Rb<sub>2</sub>Na<sub>2</sub>Se<sub>3</sub>S<sub>3</sub> (space group Cm, monoclinic) was studied in DFT (PBE), where its V/N equals 29.4 Å³ per atom.

Cu<sub>3</sub>CSe (space group Amm2, orthorhombic) was studied in PET-MAD-S 1.6 (machine-learned potential), where its V/N equals 12.6 Å³ per atom.

MgZn5O6 (space group Cm) (+2.4% uniaxial strain along [100]) was studied in DFT (PBE), where its V/N equals 12.4 Å³ per atom.

Measurements on LiPt7 (Fm-3m) find a volume of 14.41 Å³/atom (diffraction). LiPt7 (space group Fm-3m) was studied in DFT (LDA), where its V/N equals 14.3 Å³ per atom.

Mn<sub>3</sub>Ga (space group Pm-3n, cubic) was studied in SevenNet-0 (machine-learned potential), where its V/N equals 11.6 Å³ per atom.

Within DFT (PBE), Sr<sub>2</sub>TiZrO<sub>6</sub> (space group P4/mmm, tetragonal) is found to have a V/N of 13.5 Å³ per atom.

Nb2PAs (space group P-6m2) was studied in DFT (PBE), where its V/N equals 16.8 Å³ per atom.

Experimentally, In (I4/mmm) has a volume of 26.14 Å³/atom (diffraction). body-centered tetragonal In was studied in DFT (PBE), where its V/N equals 27.5 Å³ per atom.

AgNiCu<sub>2</sub> (space group P4mm, tetragonal) was studied in DFT (PBE), where its V/N equals 13.1 Å³ per atom.

MgPb (space group Pmma, orthorhombic) ((001) biaxial strain, ε = -1.5%) was studied in DFT (r2SCAN), where its V/N equals 25.1 Å³ per atom.

HfSnSi<sub>2</sub>O<sub>8</sub> (space group P2, monoclinic) was studied in DFT (r2SCAN), where its V/N equals 10.9 Å³ per atom.

In the lab, unstrained Li2Te (Fm-3m) shows a volume of 22.93 Å³/atom (diffraction). Within PET-OMAD-S (machine-learned potential), antifluorite Li<sub>2</sub>Te (uniaxially strained by -3% along [001]) is found to have a V/N of 22.0 Å³ per atom.

YB<sub>3</sub>O<sub>6</sub> (space group Ibam, orthorhombic) ((100) biaxial strain, ε = +1.2%) was studied in DFT (r2SCAN), where its V/N equals 9.9 Å³ per atom.

TiNbAl<sub>6</sub> (space group Cmmm, orthorhombic) (uniaxially strained by -1% along [100]) was studied in optB88-vdW, where its V/N equals 16.1 Å³ per atom.

Heusler MgNi<sub>2</sub>In (space group Fm-3m, cubic) ((001) biaxial strain, ε = +1.5%) was studied in AM05, where its V/N equals 14.3 Å³ per atom.

Within DFT (PBE), NbSi3C2Ge2 (space group Amm2) is found to have a V/N of 16.1 Å³ per atom.

PbMgSe<sub>2</sub> (space group R-3m, rhombohedral) was studied in SevenNet-0 (machine-learned potential), where its V/N equals 25.3 Å³ per atom.

MnP-type VAs (space group Pnma, orthorhombic) ((010) biaxial strain, ε = +2%) was studied in MACE-MPA-0 (machine-learned potential), where its V/N equals 15.6 Å³ per atom.

Within SevenNet-0 (machine-learned potential), BiSbTe<sub>3</sub> (space group Cc, monoclinic) (under an applied pressure of 0.5 GPa) is found to have a V/N of 35.4 Å³ per atom.

Within DFT (r2SCAN), TiSiO<sub>4</sub> (space group R3m, rhombohedral) is found to have a V/N of 20.3 Å³ per atom.

HfV<sub>3</sub>Si<sub>3</sub>Ge (space group Pm, monoclinic) was studied in DFT (PBE), where its V/N equals 14.7 Å³ per atom.

In experiments on YTl3 (Pm-3m), the volume is 25.71 Å³/atom (diffraction). Within PET-MAD-S 1.6 (machine-learned potential), AuCu3-type YTl<sub>3</sub> is found to have a V/N of 26.5 Å³ per atom.

TaNiGe2Si2 (space group F222) was studied in PET-OMat-S (machine-learned potential), where its V/N equals 14.9 Å³ per atom.

Within DFT (LDA), ZnZr<sub>2</sub> (space group I4/mmm, tetragonal) is found to have a V/N of 19.0 Å³ per atom.